DFT results

orthorhombic La2Br4ICl (Amm2), [010], [100] shear strain component = +2.4% by PBEsol -> lowest optical-branch frequency at the BZ center (negative for an imaginary mode) 49.31 cm^-1, one-third of the trace of the high-frequency dielectric tensor 4.419, n_avg (long-wavelength limit, mean over directions) 2.102
cubic Ca2PdAu (Fm-3m), under biaxial strain of +1% in the (110) plane by SOGGA -> lowest optical-branch frequency at the BZ center (negative for an imaginary mode) 51.12 cm^-1
trigonal Rb2LiIrI6 (P-3m1), at a pressure of 4 GPa by PET-OMAD-S (machine-learned potential) -> lowest optical-branch frequency at the BZ center (negative for an imaginary mode) -29.89 cm^-1
tetragonal CaRhMnSi2 (I-4m2) by HSE06 (remark: doubtful) -> lowest optical-branch frequency at the BZ center (negative for an imaginary mode) 167.6 cm^-1
cubic ScZrGe4 (F-43m) by LDA -> lowest optical-branch frequency at the BZ center (negative for an imaginary mode) -72.09 cm^-1
berndtite (SnS2) (P-3m1) by r²SCAN+D3(BJ) -> lowest optical-branch frequency at the BZ center (negative for an imaginary mode) 209.0 cm^-1, average κ_L at 300 K 11.49 W/mK, lattice contribution to the thermal conductivity normal to the c axis at 300 K 16.07 W/mK, orientation-averaged phonon thermal conductivity at 300 K for isotopically pure material 11.74 W/mK [experiment: SnS2 (P-3m1): thermal conductivity = 3.45 W/(m K) (nanostructure, 16 nm, in the basal plane, 295 K, microfabricated thermoelectric measurement platform)]
YSc2In2N5 (Cm), +1.5% biaxial strain in the (001) plane by r2SCAN -> lowest optical-branch frequency at the BZ center (negative for an imaginary mode) 109.7 cm^-1, one-third of the trace of the high-frequency dielectric tensor 8.453, n_avg (long-wavelength limit, mean over directions) 2.907
orthorhombic Ca2Cu2In (Immm), in the Ba2Cu2In lattice by PBEsol -> lowest optical-branch frequency at the BZ center (negative for an imaginary mode) 68.46 cm^-1